C5H17N2NaO11P2 (P-1): calculated and measured properties

Volume
- calculated, r2SCAN+D3(BJ): 8.655 Å³/atom
- calculated, r2SCAN+rVV10: 8.61 Å³/atom
- expt.: 8.98 Å³/atom (193 K, diffraction)